We ran r2SCAN on orthorhombic BaBF₅ [Pmn2₁, no. 31] and found that its E_f is -3.65 eV/atom.

We ran r2SCAN on B2 ZnGd and found that its V/N is 23.0 Å³/atom. Measurements on it find a volume of 23.68 Å³/atom (diffraction).

When monoclinic La-Rh compound La₇Rh₅ [C2/m, no. 12] is calculated with isotropic Eliashberg theory in PBEsol, the isotropic Eliashberg Tc is 0.5 K.

When tetragonal silver magnesium aluminum telluride (AgMg₂AlTe₄) [I-42m, no. 121] is calculated with a search for other structures (r2SCAN, from learned potentials' guesses), the energy of the lowest-lying other polymorph found by crystal structure prediction with respect to the given structure is 7 meV per atom.

We ran r2SCAN+rVV10, quasi-harmonic to first order on tetragonal zinc beryllium sulfide (Zn₃BeS₄) [I-42m, no. 121] and found that its direction-averaged linear expansion coefficient αL(300 K) computed with the r2SCAN functional is 6.9 10⁻⁶/K, its mean linear CTE (300–1000 K, r2SCAN) is 8.1 10⁻⁶/K, its thermodynamic Gruneisen parameter γth at room temperature from the r2SCAN meta-GGA is 0.87 and its αV BT (300 K, r²SCAN) is 1.72 MPa/K.

When the (122) surface of orthorhombic cadmium manganese telluride (Cd₃MnTe₄) [Pmm2, no. 25] is calculated with r2SCAN+rVV10, the surface energy σ is 0.41 J m⁻².

When orthorhombic Lu-Pt-Al compound LuPtAl [Pnma, no. 62] is calculated with r2SCAN, the E_f is -1.25 eV/atom.

When MnGa2 [P4/mmm] is calculated with r2SCAN, the largest site-resolved magnetic moment is 2.54 μB, the saturation magnetisation μ_0M_s is 0.00 T, the absolute value of the spin polarization at EF is 0.00 % and the magnetic energy difference ΔE = E_other − EFM (lowest-energy other order) is -30 meV per magnetic atom.

When LaEuAlO4 [I4mm] (temperature: 300) is calculated with HSE06, the 4ph share of the total scattering rate of heat-carrying phonons at room temperature (HSE06 phonon BTE) is 6.5 % and the thermal-conductivity-weighted median phonon mean free path at room temperature from HSE06 BTE calculations is 47.4 nm.

When rhombohedral Sc₂GeTe₄(0001) [R-3m, no. 166] is calculated with r2SCAN, the ionization potential (IP) is 5.67 eV.

When MgZr4C3 [R-3m] is calculated with r2SCAN, the transport spin polarisation Pt (negative for minority spin) is 0.00 %, the min. plasma freq. over all directions is 2.16 eV, the maximum plasma frequency over all directions is 2.85 eV, the bulk resistivity times mean free path, ρ0λ is 29.7 10⁻¹⁶ Ω m², the resistivity–mean free path product along the most favorable axis is 25.8 10⁻¹⁶ Ω m² and the ρ0λ along the worst transport axis is 42.6 10⁻¹⁶ Ω m².

We ran r2SCAN on In2IrO6 [P42/mnm] and found that its V/N is 12.3 Å³/atom.

We ran a photodiode's simulation (drift-diffusion, with HSE06's gap and carriers and r2SCAN's spectrum) on orthorhombic NaSi₂N₃ [Cmc2₁, no. 36] (remark: for evenly absorbed light, since the calculation absorbs none) and found that its photodiode f_3dB is 23.62 GHz and its photocurrent density at saturation is 13874.0 A/cm².

We ran HSE06 on orthorhombic bismuth aluminum oxide (BiAlO₃) [Pcca, no. 54] and found that its calculated lowest direct bandgap is 3.56 eV, its calculated Eg (with SOC) is 3.30 eV, its crystallographic density Dx is 7.05 g/cm3 and its energy relative to competing phases is 49 meV per atom. Measurements on BiAlO3 (perovskite, R3c) find a density of 8.201 g/cm³ (from unit-cell volume).

When tetragonal copper nickel sulfide (Cu₄NiS₄) [I-42m, no. 121] is calculated with r2SCAN, the bulk elastic modulus is 85 GPa.

We ran r2SCAN on the (001) surface of monoclinic lutetium vanadium oxide (Lu₂V₂O₇) [C2/m, no. 12] and found that its surface energy σ is 1.00 J m⁻².